compound, symmetry, system, functional, result, measured
FeSi-type ZrSb, -, -, r²SCAN, isotropic Poisson ratio (VRH) 0.263; aggregate compressional wave velocity V_P 4.991 km/s; shear sound speed (polycrystalline) 2.830 km/s; Debye characteristic temperature from elastic data 330.2 K, -
intermetallic Ta7Pd, "Pm-3, #200", -, PBEsol, isotropic Poisson ratio (VRH) 0.333; aggregate compressional wave velocity V_P 4.459 km/s; shear sound speed (polycrystalline) 2.234 km/s; Debye characteristic temperature from elastic data 287.5 K, -
intermetallic WPt7, "Fm-3m, #225", -, PBEsol, isotropic Poisson ratio (VRH) 0.366; aggregate compressional wave velocity V_P 4.417 km/s; shear sound speed (polycrystalline) 2.030 km/s; Debye characteristic temperature from elastic data 275.7 K, -
rock-salt InAs, -, -, LDA, isotropic Poisson ratio (VRH) 0.319; aggregate compressional wave velocity V_P 4.077 km/s; shear sound speed (polycrystalline) 2.103 km/s; Debye characteristic temperature from elastic data 249.6 K, "InAs (F-43m): Poisson's ratio 0.3, longitudinal speed of sound 4.2 km/s, transverse speed of sound 2.35 km/s; InAs (zinc blende, F-43m): Debye temperature 247 K"
antiperovskite Cu4N, "Pm-3m, #221", -, r²SCAN, isotropic Poisson ratio (VRH) 0.343; aggregate compressional wave velocity V_P 5.415 km/s; shear sound speed (polycrystalline) 2.645 km/s; Debye characteristic temperature from elastic data 395.2 K, -
molybdenum silicide (MoSi), "P2_13, #198", -, PBEsol, isotropic Poisson ratio (VRH) 0.270; aggregate compressional wave velocity V_P 7.362 km/s; shear sound speed (polycrystalline) 4.132 km/s; Debye characteristic temperature from elastic data 565.7 K, -
PtCoGeSi, "P4mm, #99", -, HSE06, isotropic Poisson ratio (VRH) 0.339, -
TaV2 Laves phase, "Fd-3m, #227", -, r²SCAN, isotropic Poisson ratio (VRH) 0.423; aggregate compressional wave velocity V_P 4.916 km/s; shear sound speed (polycrystalline) 1.798 km/s; Debye characteristic temperature from elastic data 246.7 K, "Poisson's ratio 0.375 (300 K, resonant ultrasound spectroscopy), Debye temperature 295 K (polycrystal, from elastic constants, resonant ultrasound spectroscopy)"
pyrite-type RuO2, -, -, r²SCAN, isotropic Poisson ratio (VRH) 0.276; aggregate compressional wave velocity V_P 8.252 km/s; shear sound speed (polycrystalline) 4.593 km/s; Debye characteristic temperature from elastic data 719.8 K, "RuO2 (P42/mnm): Debye temperature 587 K (single crystal, calorimetric, T^3 term of specific heat)"
Rh7Al, Fm-3m, -, BEEF-vdW, isotropic Poisson ratio (VRH) 0.261; aggregate compressional wave velocity V_P 6.011 km/s; shear sound speed (polycrystalline) 3.420 km/s; Debye characteristic temperature from elastic data 467.6 K, -
NbRh2, Fd-3m, on the lattice of NbCo2, HSE12, isotropic Poisson ratio (VRH) 0.358; aggregate compressional wave velocity V_P 8.217 km/s; shear sound speed (polycrystalline) 3.863 km/s; Debye characteristic temperature from elastic data 561.1 K, -
rock-salt SrO, Fm-3m, -, rev-vdW-DF2, isotropic Poisson ratio (VRH) 0.225; aggregate compressional wave velocity V_P 5.850 km/s; shear sound speed (polycrystalline) 3.486 km/s; Debye characteristic temperature from elastic data 442.2 K, "Poisson's ratio 0.212 (300 K, Hill average of single-crystal elastic constants), longitudinal speed of sound 5.77 km/s (rock salt, polycrystal), transverse speed of sound 3.423 km/s (rock salt, single crystal, 298 K, Hill average from single-crystal constants, ultrasonic pulse), Debye temperature 446 K (rock salt, calorimetric, from very high temperature heat capacity)"
intermetallic MgYIr4, "F-43m, #216", -, r²SCAN, isotropic Poisson ratio (VRH) 0.370; aggregate compressional wave velocity V_P 4.560 km/s; shear sound speed (polycrystalline) 2.074 km/s; Debye characteristic temperature from elastic data 269.8 K, -
Nb3Se, Pm-3n, -, PBEsol, isotropic Poisson ratio (VRH) 0.300; aggregate compressional wave velocity V_P 5.681 km/s; shear sound speed (polycrystalline) 3.035 km/s; Debye characteristic temperature from elastic data 396.3 K, -
NpP, Pm-3m, -, PBEsol, isotropic Poisson ratio (VRH) 0.385; aggregate compressional wave velocity V_P 3.612 km/s; shear sound speed (polycrystalline) 1.563 km/s; Debye characteristic temperature from elastic data 199.7 K, -
potassium sodium manganese hydride (KNaMnH6), "P4_2/mmc, #131", -, PBEsol, isotropic Poisson ratio (VRH) 0.322; aggregate compressional wave velocity V_P 3.989 km/s; shear sound speed (polycrystalline) 2.045 km/s; Debye characteristic temperature from elastic data 292.9 K, -
B4As3N, "P-43m, #215", -, GFN1-xTB (tight binding), isotropic Poisson ratio (VRH) 0.181; empirical-model Hv 22.46 GPa; aggregate compressional wave velocity V_P 8.575 km/s; shear sound speed (polycrystalline) 5.350 km/s; Debye characteristic temperature from elastic data 782.9 K, -
intermetallic TiZnCd2, "P4/mmm, #123", -, HSE03, isotropic Poisson ratio (VRH) 0.390, -
ZnMg3S4, P-43m, -, PBEsol, isotropic Poisson ratio (VRH) 0.271; aggregate compressional wave velocity V_P 4.578 km/s; shear sound speed (polycrystalline) 2.566 km/s; Debye characteristic temperature from elastic data 291.7 K, -
chromium tungsten silicide (Cr6WSi), "Pm-3, #200", -, HSE06, isotropic Poisson ratio (VRH) 0.324; aggregate compressional wave velocity V_P 6.870 km/s; shear sound speed (polycrystalline) 3.505 km/s; Debye characteristic temperature from elastic data 511.9 K, -
intermetallic VTaFe4, "F-43m, #216", -, r²SCAN, isotropic Poisson ratio (VRH) 0.247; aggregate compressional wave velocity V_P 5.742 km/s; shear sound speed (polycrystalline) 3.327 km/s; Debye characteristic temperature from elastic data 467.9 K, -
BaSrAgP, F-43m, -, PBEsol, isotropic Poisson ratio (VRH) 0.252; aggregate compressional wave velocity V_P 3.701 km/s; shear sound speed (polycrystalline) 2.132 km/s; Debye characteristic temperature from elastic data 232.8 K, -
molybdenum nickel gallium sulfide (Mo4NiGaS8), "F-43m, #216", keeping the Cr4NiGaS8 lattice, r²SCAN, isotropic Poisson ratio (VRH) 0.351; aggregate compressional wave velocity V_P 5.951 km/s; shear sound speed (polycrystalline) 2.852 km/s; Debye characteristic temperature from elastic data 368.4 K, -
intermetallic UPdCu4, "F-43m, #216", -, PBEsol, isotropic Poisson ratio (VRH) 0.315; aggregate compressional wave velocity V_P 4.759 km/s; shear sound speed (polycrystalline) 2.472 km/s; Debye characteristic temperature from elastic data 342.8 K, -
half-Heusler HfPtPb, -, -, PBEsol, isotropic Poisson ratio (VRH) 0.318; aggregate compressional wave velocity V_P 3.854 km/s; shear sound speed (polycrystalline) 1.990 km/s; Debye characteristic temperature from elastic data 237.6 K, -
LaPd4Ag, F-43m, -, PBEsol, isotropic Poisson ratio (VRH) 0.342; aggregate compressional wave velocity V_P 4.411 km/s; shear sound speed (polycrystalline) 2.160 km/s; Debye characteristic temperature from elastic data 276.5 K, -
intermetallic ZrBi, "P2_13, #198", -, HSE06, isotropic Poisson ratio (VRH) 0.261; aggregate compressional wave velocity V_P 4.158 km/s; shear sound speed (polycrystalline) 2.363 km/s; Debye characteristic temperature from elastic data 270.7 K, -
magnesium titanium nitride (MgTi3N), "Pm-3m, #221", -, r²SCAN, isotropic Poisson ratio (VRH) 0.266; aggregate compressional wave velocity V_P 7.925 km/s; shear sound speed (polycrystalline) 4.477 km/s; Debye characteristic temperature from elastic data 606.0 K, -
scandium phosphide (ScP), "Fm-3m, #225", keeping the GaP lattice, PBEsol, isotropic Poisson ratio (VRH) 0.279; aggregate compressional wave velocity V_P 8.076 km/s; shear sound speed (polycrystalline) 4.472 km/s; Debye characteristic temperature from elastic data 583.2 K, -
Ba4As2S, "Fd-3m, #227", keeping the Ba4P2S lattice, PBEsol, isotropic Poisson ratio (VRH) 0.451, -
intermetallic Cu3Mg, "Pm-3m, #221", keeping the Cu3Ag lattice, PBEsol, isotropic Poisson ratio (VRH) 0.322; aggregate compressional wave velocity V_P 5.061 km/s; shear sound speed (polycrystalline) 2.595 km/s; Debye characteristic temperature from elastic data 369.8 K, -
TaW2, Fd-3m, -, r²SCAN, isotropic Poisson ratio (VRH) 0.343; aggregate compressional wave velocity V_P 4.770 km/s; shear sound speed (polycrystalline) 2.330 km/s; Debye characteristic temperature from elastic data 301.1 K, -